| formula | symmetry | case | method | remark | result | observed |
|---|---|---|---|---|---|---|
| ZnAl₂SnN₄ | No. 82 | lattice parameters set to ZnGa₂SnN₄ values | DFT-HSE06 | - | calculated lowest direct bandgap 2.758 eV | - |
| K₂H₆GeO₆ | No. 148 | - | DFT-r2SCAN | - | lowest Γ-point phonon frequency excluding acoustic modes (imaginary reported as negative) 111.2 cm^-1; mean electronic dielectric constant ε_∞ 2.570; orientationally averaged refractive index in the long-wavelength limit 1.603; signed birefringence (n_ε − n_ω) 0.028 | - |
| GaAl₃N₃Sb | No. 156 | - | DFT (LDA) | - | average DOS within approximately ±0.2 eV of the Fermi level 0.162 states/eV per atom | - |
| VPt | No. 221 | - | DFT-HSE06 | doubtful | spin polarization P close to the Fermi level 40.03 % | - |
| cadmium diphosphide | No. 33 | ε_[010] = -0.5%, uniaxial | DFT-PBEsol | without LO-TO splitting | highest-frequency Γ mode without LO–TO splitting 460 cm^-1 | unstrained CdP2 (P43212): highest zone-centre phonon = 465.7 cm⁻¹ (single crystal, infrared reflectance) |
| ordered NiGa₀.₂₅Al₀.₇₅ | No. 123 | - | PET-OMat-S (machine-learned potential) | - | lowest Γ-point phonon frequency excluding acoustic modes (imaginary reported as negative) 104.3 cm^-1 | - |
| tungsten | No. 223 | - | HISS | - | average volume per atom 15.9 Å3/atom | volume = 16.42 Å³/atom (diffraction) |
| A15 V3Ga | Pm-3n | +5.4% shear strain between [110] and [001] | DFT-HSE06 | doubtful: the cells may differ in a second way, such as a distortion that only some of them made, so their differences needn't come from the stated change; without LO-TO splitting | highest-frequency Γ mode without LO–TO splitting 273 cm^-1 | - |
| V2AuC | R3m | - | DFT-PBEsol | without LO-TO splitting | highest-frequency Γ mode without LO–TO splitting 736 cm^-1 | - |
| LaAu₂Zn₂B | No. 123 | - | AM05 | - | average volume per atom 17.7 Å3/atom | - |
| TaS | P63/mmc | - | DFT-PBEsol | - | average DOS within approximately ±0.2 eV of the Fermi level 0.596 states/eV per atom; mean magnitude of the group velocity on the Fermi surface 6.191 10⁵ m/s | - |
| MnZn₃Te₄ | No. 111 | biaxially strained by -1.6% in the (110) plane | DFT-HSE06 | - | max. Γ phonon freq. (computed cell) 212.5 cm^-1; max. atomic spin moment m_s 4.582 Bohr magnetons; E_strained − E_unstrained 3.961 meV/atom; ⟨σ_∥⟩ (tension positive) -1.334 GPa | - |
| YRh₂Sn | No. 139 | under +4.5% shear between [110] and [001] | DFT-HSE06 | - | calculated energy gap 0.00 eV | - |
| Zn₆HgS₆Se | No. 160 | - | DFT-r2SCAN | - | average electron effective mass 0.19 mₑ | - |
| Cs₂CaCdBr₆ | No. 225 | - | PET-MAD-S 1.6 (machine-learned potential) | - | average volume per atom 35.5 Å3/atom | - |
| LaLuTa₂O₈ | No. 5 | - | LAK | doubtful: it includes the strain energy of another functional's geometry | E_form -3.61 eV/atom | - |